DFT results

crystal, space group, case, observed, method, remark, result
O12TeW3, No. 38, -, -, PBEsol, -, density 6.574 g/cm³; mean distance to the nearest neighbour 1.869 Å; lattice constant a 5.365 Å; lattice constant b 10.73 Å; lattice constant c 7.648 Å; mean distance from the Te site to its 5 nearest neighbours 1.899 Å
AsMn2O6P, -, isolated sheet, -, r²SCAN+rVV10, not the ground state, largest spin moment on one atom 4.497 μB
CsKCa2P2, Pmmm, -, -, PET-MAD-S 1.6 (machine-learned potential), -, bulk modulus 27 GPa
MoSe2 (molybdenum diselenide), -, "isolated sheet, under an in-plane biaxial strain of +0.75%", -, r²SCAN, -, mean distance to the nearest neighbour 2.538 Å; height between the outermost atoms 3.294 Å; shortest distance from Mo to its first shell of neighbours 2.538 Å; longest distance from Mo to its first shell of neighbours 2.538 Å
CuH2Li, No. 122, -, -, MACE-MPA-0 (machine-learned potential), -, bulk modulus 53 GPa
cubic diamond (carbon), -, +1.5% equibiaxial strain in (111), -, PBEsol, -, "energy relative to the unstrained cell 9.138 meV/atom; mean in-plane stress, positive in tension 17.89 GPa"
Ag2PdSn, No. 6, +1% equibiaxial strain in (001), -, SevenNet-l3i5 (machine-learned potential), -, "energy relative to the unstrained cell 1.144 meV/atom; mean in-plane stress, positive in tension 0.999 GPa"
LaYbAl2O6, P-3m1, at 10 GPa, -, HSE06, 4f levels left out, theoretical smallest direct gap 5.826 eV
hexagonal lanthana, No. 164, "+2.25% equibiaxial strain in (0001), other strain components zero", "La2O3 (C-form, Ia-3): optical gap 5.6 eV (film, onset of strong absorption, UV absorption edge)", HSE06@PBE, -, theoretical smallest direct gap 5.866 eV
GeSc4Te7, No. 164, -, -, HSEsol, -, theoretical smallest direct gap 1.782 eV
ZnSe (zinc(II) selenide), No. 129, -, ZnSe (F-43m): band gap 2.6 eV (0 K), GW (G0W0 from LDA), -, theoretical smallest direct gap 2.358 eV
As12Ca11Fe2Zn4, No. 12, -, -, PBE, -, lattice constant a 29.47 Å; lattice constant b 4.247 Å; lattice constant c 11.32 Å; β of the conventional cell 109.4 °
ZrSiS (zirconium silicon sulfide), No. 129, -, -, PBEsol, -, lowest optical phonon at the zone centre (negative if imaginary) 133.8 cm⁻¹
cubic PbZrO3, Pm-3m, at 8 GPa, "PbZrO3 (Pbam) at ambient pressure: volume 14.27 Å³/atom (100 K, diffraction)", PET-OMat-S (machine-learned potential), -, volume 14.0 Å³/atom
hexagonal gallium(III) phosphide, -, -1.5% equibiaxial strain in (0001), "GaP (P63mc): band gap 2.19 eV (nanostructure, film, 10 K, photoluminescence excitation)", r²SCAN, -, theoretical smallest direct gap 2.010 eV
CoCuSn2, No. 58, -, -, RPBE, -, formation energy 0.00 eV/atom
HgZn2S2Se, P3m1, -, -, PBE+D3(BJ), -, theoretical smallest direct gap 0.604 eV
O8RuV3, No. 47, -, -, PBEsol, -, formation energy -2.13 eV/atom
Co6NbTa, No. 123, -, -, PBE, -, formation energy -0.21 eV/atom
CdSe2Zn, No. 156, -, -, PBEsol, -, volume 25.2 Å³/atom
Ba2S4Zr, No. 139, +1% equibiaxial strain in (001), -, LDA, without LO-TO splitting, highest zone-center phonon frequency 368 cm-1
SeTeW, -, "isolated sheet, uniaxial strain of +1% parallel to the shortest primitive vector", -, r²SCAN, -, ionization energy 5.01 eV
HfS6VZr, No. 156, -, -, PBEsol, -, largest spin moment on one atom 1.248 μB
Al3CuGaMgO8, No. 160, -, -, MACE-MPA-0 (machine-learned potential), -, lowest optical phonon at the zone centre (negative if imaginary) 149.2 cm⁻¹